Calculated properties

trigonal Cl4 S1 Sc4 Se3 in P3m1 was studied in r2SCAN+D4, where its mass per unit volume equals 3.30 g/cm^3.

RbCu2Ga3O6 in R-3m was studied in r2SCAN, Reuss's bound at 300 K, where its bulk modulus (Reuss bound) at 300 K calculated with r²SCAN equals 142.1 GPa.

Within r²SCAN, hexagonal Pd5 Ra1 in P6/mmm is found to have a V/N of 19.8 Å³ per atom.

Within r²SCAN, cubic ordered RuGe₀.₁₂₅Si₀.₈₇₅ in Pm-3m is found to have a mean surface energy of the equilibrium morphology of 1.63 J/m2, a flatness of the crystal's equilibrium form of 1, an equilibrium crystal shape (ECS) elongation of 1, a sphericity (Wulff construction) of 0.92 and a formation energy of a 5 nm nanoparticle of -0.420 eV per atom.

The (10-12) facet of trigonal Ca1 Hf2 N3 in P-3m1 (slab: large) was studied in RPBE, where its adsorption energy of atomic hydrogen at the GGA-RPBE level equals -0.33 eV.

tetragonal Ba5 F2 Nb14 O23 Sc2 in I4/mmm was studied in r²SCAN, where its mass per unit volume equals 6.51 g/cm^3, its formation energy with respect to competing phases equals 61 meV atom⁻¹, its cohesive energy per atom equals 6.60 eV per atom and its DOS at the Fermi level equals 0.14 per eV per atom.

CoAl3O6 in Ia-3 was studied in r²SCAN, where its bulk elastic modulus equals 243 GPa.

hexagonal Laves phase YRu₂ was studied in r²SCAN, where its spin polarization P of the electric current (P < 0 for minority spin) equals 2 %, its lowest intraband plasma frequency over all polarization directions equals 3.71 eV, its intraband plasma frequency maximised over crystal directions equals 4.36 eV, its ρλ figure of merit equals 11.2 10⁻¹⁶ Ω m², its ρ0λ along the optimal transport axis equals 8.1 10⁻¹⁶ Ω m² and its resistivity scaling figure of merit ρ0 × λ (worst axis) equals 13.8 10⁻¹⁶ Ω m².

Within r²SCAN, monoclinic Pt2 Sr5 Zn5 in C2/m is found to have a mass per unit volume of 5.86 g/cm^3, a formation energy with respect to competing phases of 42 meV atom⁻¹, a cohesive energy per atom of 2.78 eV per atom and a DOS at the Fermi level of 0.58 per eV per atom.

The (100) surface of CsCuAl2Te4 in Ima2 was studied in r2SCAN+rVV10 (remark: may be polar), where its surface energy per unit area equals 0.43 J/m2.

In the lab, Cs1 O8 P1 Sb2 (C2/m) shows a volume of 15.97 Å³/atom (diffraction). Within r²SCAN, monoclinic Cs1 O8 P1 Sb2 in C2/m is found to have a V/N of 16.3 Å³ per atom.

Within r²SCAN, the (10-10) surface of Sr8Ti7SiO24 in R-3 (remark: may be polar) is found to have a surface energy per unit area of 1.42 J/m2.

Mg24Zn4CrV3O32 in P4/mmm was studied in r2SCAN+U, where its formation energy from the elements equals -2.73 eV per atom.

Sc2HfNi4Ge2Si2 in Immm was studied in r²SCAN, where its mean E_vac for a set of vacancies equals 2.06 eV.

triclinic Mg7 O48 Pt1 V16 in P-1 was studied in HSE, where its calculated electronic band gap equals 2.16 eV.

monoclinic Hf2 La1 N10 Ta2 Y3 in Pm was studied in r²SCAN, where its formation energy from the elements equals -1.71 eV per atom.

Within r²SCAN, Hᵢ in tetragonal Al2 Os2 Si1 in I4mm is found to have a relaxation volume of one H interstitial of 4.7 Å^3 and a change in the cell's net magnetic moment due to a single hydrogen interstitial of 0.00 Bohr magnetons.

Within HSE, orthorhombic Mg1 S3 Sn2 in Pnma is found to have a calculated electronic band gap of 2.08 eV.

orthorhombic In2 Mg1 S2 Se2 in Imma was studied in DD-r2SCANH with spin-orbit coupling, where its calculated electronic band gap equals 1.68 eV.

Within r2SCAN+U+rVV10, the (001) surface of CuO2 in Pbca is found to have a surface energy per unit area of 0.49 J/m2.

Within r²SCAN, monoclinic N8 Si5 Ti1 in Pm is found to have a mass per unit volume of 3.26 g/cm^3, a formation energy with respect to competing phases of 83 meV atom⁻¹ and a cohesive energy per atom of 6.00 eV per atom.

Within band alignment in G0W0 (on r2SCAN's bands), the (02-21) facet of rhombohedral O6 Te1 W1 in R-3 (remark: about 1.3 eV less on a face of like energy) is found to have an IP (G0W0) of 9.41 eV and an electron affinity from one-shot GW of 5.76 eV.

The (110) surface of Ni4SnSb12 in Im-3 (no spin) was studied in r²SCAN, where its surface energy per unit area equals 0.41 J/m2.

Cu2Ta4O11 in C2/c was studied in r²SCAN, where its bulk elastic modulus equals 195 GPa.

The (10-14) facet of rhombohedral C1 N4 Ta5 in R-3m was studied in r²SCAN, where its work function φ equals 4.65 eV.

Within r2SCAN+rVV10, orthorhombic As1 Ba4 K1 O2 Rb1 Sb1 in Pmma is found to have a calculated electronic band gap of 0.70 eV.

Within r2SCAN+rVV10, rhombohedral K1 S2 Y1 in R-3m is found to have a mass per unit volume of 3.13 g/cm^3, a formation energy with respect to competing phases of -213 meV atom⁻¹ and a cohesive energy per atom of 5.06 eV per atom.

NiGa3V4O16 in P-1 was studied in r2SCAN+U, where its bulk elastic modulus equals 106 GPa.

Experimentally, SrO (Fm-3m) has a smallest direct gap of 5.79 eV (NaCl structure, 2 K, at X). Within G0W0 from r2SCAN, rock-salt SrO in Fm-3m (start: r²SCAN) is found to have a smallest vertical quasi-particle gap at the G₀W₀ level with an r²SCAN reference of 5.75 eV and a smallest vertical gap minus band gap by single-shot GW on r2SCAN orbitals of 0.13 eV.

W2O5 in C2/c was studied in r²SCAN, where its calculated electronic band gap equals 0.00 eV.

Within r²SCAN, cubic Al1 Co1 Ni1 Si1 in F-43m is found to have a G of 93 GPa and a Young's modulus of 241 GPa.

Cu3Au-type Pt₃In was studied in r²SCAN, where its net magnetization equals 0.00 μB/atom.